First-principles data

Calculations on the (100) surface of GaInAlN3 in C2/m (7.5 Å film) with r2SCAN meta-GGA (remark: doubtful: it includes the strain energy of another functional's geometry) yield a surface energy of 2.31 J/m2.

Calculations on the (10-10) surface of HgZnSe2 in P63mc (7.3 Å film) with DFT (PBE) yield a mean distance to the nearest neighbour of 2.484 Å, a distance between the film's outermost nuclei of 6.953 Å and a shortest distance between two atoms of 2.344 Å.

Calculations on a (10-10)-oriented surface of Fe2P-type GePt<sub>2</sub> in No. 189 (film thickness 17.7 Å) with DFT (PBE) yield a mean distance to the nearest neighbour of 2.508 Å, a distance between the film's outermost nuclei of 15.94 Å and a shortest distance between two atoms of 2.391 Å.

Calculations on Co substituting for Ir in IrPt3Si4 in Pm (1 in 4) with DFT (PBE) yield a lattice constant a of 5.523 Å, a lattice constant b of 3.599 Å, a lattice constant c of 6.007 Å, a mean distance from the doped site to its 10 nearest neighbours of 2.586 Å and a change in volume per atom of -1.086 %.

Calculations on a (110)-oriented surface of chalcopyrite CdGeP<sub>2</sub> in No. 122 (film thickness 4.0 Å) with revPBE yield an electron affinity of 4.12 eV. In the lab, CdGeP2 (chalcopyrite, I-42d) shows an electron affinity of 3.98 eV.

With r2SCAN+D3(BJ), we obtain for a neutral Te vacancy (next to 3 Ti) in TiMoSe2Te2 in P3m1 (24-atom cell) a mean outward shift of the defect site's first shell of neighbours of 0.292 Å and a largest shift of a host atom of 0.997 Å.

With non-SCC DFTB+LJ (tight binding), we obtain for a 2D sheet of BN in No. 187 (3L) a computed band gap of 3.94 eV. Experimentally, BN (P-6m2) has an optical gap of 5.83 eV (film, 1 layer, UV-vis absorption).

With LAK, we obtain for a neutral In vacancy (next to 1 N) in In2NP in R3m (28-atom cell) a density of states within about 0.4 eV of the Fermi level of 0.105 states/eV per atom.

With PBEsol+D3(BJ), we obtain for a (100)-oriented surface of MgPbO<sub>2</sub> (magnesium lead oxide) in No. 129 (film thickness 9.6 Å) a computed smallest direct gap of 1.487 eV.

Calculations on a 2D sheet of SSeW in No. 160 (3L) with DFT-LDA yield a computed band gap of 0.50 eV. When SSeW (R3m) is measured, the optical gap is 1.77 eV (film, 1 layer, 295 K, micro-photoluminescence peak).

With DFT (PBEsol), we obtain for a neutral Te-on-Pb antisite in O<sub>5</sub>Pb<sub>2</sub>Te in No. 15 (32-atom host supercell) a mean outward shift of the defect site's first shell of neighbours of 0.020 Å and a largest shift of a host atom of 0.503 Å.

With r2SCAN+D4, we obtain for a (110)-oriented surface of ZnCdO<sub>2</sub> (zinc cadmium oxide) in No. 123 (film thickness 4.5 Å) an ionization energy of 4.72 eV.